Computed values

LDA gives Ag2SbAsSe4 (Imma) (remark: doubtful: it includes the strain energy of another functional's geometry) a formation energy per atom of -0.06 eV per atom.

GGA-PBEsol predicts that CaCu6Ga2 (P4/mmm) has a N(E) within ~0.2 eV of E_F of 0.359 states/eV per atom.

r²SCAN predicts that ordered Sr0.25Ca0.75Po (Pm-3m) has a C44 of 16.57 GPa, a VRH Poisson's ratio of 0.236, a longitudinal sound speed in the polycrystalline material of 3.267 km/s, a transverse acoustic velocity v_T in polycrystalline form of 1.920 km/s and a Debye temperature from elastic constants of 191.1 K.

SevenNet-0 (machine-learned potential) gives Ti2GeSiO8 (I-4) a G_VRH of 48.95 GPa, a Hill Young's modulus E_H of 135.7 GPa, a C11 of 399.0 GPa, a C12 of 212.3 GPa, a C13 of 131.9 GPa and a C33 of 199.3 GPa.

HSE gives GaVSe4 (P21212) a magnetic moment of 0.22 Bohr magnetons per atom.

MEAM (force field) gives Mn14CrCo (P4/mmm) (at a pressure of 16 GPa) a volume per atom of 11.3 Å³/atom.

SOGGA predicts that Ca2LaTaO6 (R-3) has an electron band mass of 0.75 mₑ.

rev-vdW-DF2 predicts that 1T-vanadium(IV) telluride (magnetic moments reversed on every other (10-11) plane) has a mass density of 6.849 g/cm^3 and a ⟨d_NN⟩ of 2.691 Å.

r²SCAN predicts that Sm2CN2O2 (P-3m1) has a volume per atom of 14.9 Å³/atom.

r2SCAN+D3(BJ) predicts that V5Se2 (I4/mmm) (shear strain of +3% between the [100] and [001] directions) has a computed bandgap of 0.00 eV.

AM05 predicts that NaMgSbI6 (P312) (remark: doubtful: it includes the strain energy of another functional's geometry) has a formation energy per atom of -0.97 eV per atom.

HSE gives K2PuCl6 (C2/m) a computed bandgap of 3.04 eV.

When unstrained CaSnO3 (R-3) is measured, the band gap is 4.4 eV (powder, optical absorption). HSE predicts that CaSnO3 (calcium metastannate) (R-3) (shear strain of +0.75% between the [0001] and [1-100] directions) has a computed bandgap of 4.82 eV.

HSE predicts that BaZnBiSb (I4/mmm) has a formation energy per atom of -0.70 eV per atom.

PBEsol+SOC gives Co2PtCu (Pmmm) a magnetic moment of 0.93 Bohr magnetons per atom.

GLLB-SC gives Sb2S3 (R-3c) (at 0.5 GPa) (remark: doubtful) an electron band mass of 0.38 mₑ.

GGA-PBEsol gives AlTaO4 (aluminum orthotantalate) (Cmcm) a compression modulus of 98 GPa.

vdW-DF-C09 gives C4H6Cl10Ge4 (P-1) (remark: doubtful: it includes the strain energy of another functional's geometry) a formation energy per atom of -0.59 eV per atom.

HSE predicts that Ir2NiCuAl6 (Amm2) has a N(E) within ~0.2 eV of E_F of 0.246 states/eV per atom.

GGA-PBEsol gives CoInRu4 (Pm) a mass density of 11.53 g/cm^3, a ⟨d_NN⟩ of 2.567 Å, a unit-cell parameter a of 4.632 Å, a lattice parameter b of 2.727 Å, a lattice parameter c of 6.593 Å and a cell angle beta (conventional cell) of 91.61 degrees.

SevenNet-l3i5 (machine-learned potential) gives ordered Cs0.75K0.25F (R3m) a G_VRH of 8.52 GPa, a Hill Young's modulus E_H of 21.86 GPa, a C11 of 28.82 GPa, a C12 of 11.48 GPa, a C13 of 10.60 GPa and a C33 of 28.52 GPa.

LDA gives W6Cu7 (R-3m) a N(E) within ~0.4 eV of E_F of 0.722 states/eV per atom.

GGA-PBEsol predicts that MgLaYAl (P4/nmm) has a computed bandgap of 0.00 eV.

LDA gives NiCo6Pt (P-6m2) (remark: without LO-TO splitting) a highest phonon wavenumber at q = 0 (without LO–TO splitting) of 297 cm^-1.